[mBEEF] lithium cobalt tin sulfide Li4CoSn2S7 (space group C2): total magnetic moment per atom = 0.2 μB/atom
[OFR2] CoPt2Pd intermetallic (space group P4/mmm), parallel magnetic moments: maximum local spin moment = 2.025 Bohr magnetons
[PBEsol] SnGePb4 (space group Cm): V/N = 36 Å³ per atom
[LDA] ScFeC2 (space group Amm2): total magnetic moment per atom = 0.2 μB/atom
[WC] Ge4SiC (space group P3m1), at 5 gigapascals: electronic DOS in a window of about ±0.2 eV centered on the Fermi energy = 0.146 states/eV per atom
[PBEsol] Pt: V/N = 15 Å³ per atom [experiment: volume 15.09 Å³/atom (diffraction)]
[HSE06] lanthanum lutetium copper oxide LaLuCu2O5 (space group Cm): electronic DOS in a window of about ±0.2 eV centered on the Fermi energy = 0.174 states/eV per atom
[r2SCAN+SOC] Ti3Sn intermetallic (space group Pm-3m), (110) in-plane biaxial strain of -2.4% (remark: doubtful): mean Fermi speed = 1.912 10⁵ m/s
[r2SCAN] FePt2Pd intermetallic (space group Pmmm), at the lattice parameters of FePt2Ni: electronic DOS in a window of about ±0.2 eV centered on the Fermi energy = 0.648 states/eV per atom, mean Fermi speed = 4.645 10⁵ m/s, spin polarisation near the Fermi level = -17.53 %, maximum local spin moment = 3.368 Bohr magnetons, m_L (most magnetic element) = 0.071 Bohr magnetons
[optPBE-vdW] Mn5Fe4Pd intermetallic (space group P4/mmm): calculated bandgap = 0.0 eV
[PBEsol] cobalt nickel arsenide CoNiAs (space group F-43m): electronic DOS in a window of about ±0.2 eV centered on the Fermi energy = 0.784 states/eV per atom, mean Fermi speed = 3.155 10⁵ m/s, isotropic shear modulus μ (Hill approximation) = 41.31 GPa, isotropic Young's modulus in the Voigt–Reuss–Hill (VRH) scheme = 115.5 GPa, c11 = 210.5 GPa, c12 = 178.5 GPa
[PBEsol] Cs2CAs2 (space group I4/mmm): formation energy from the elements = 0.1 eV/atom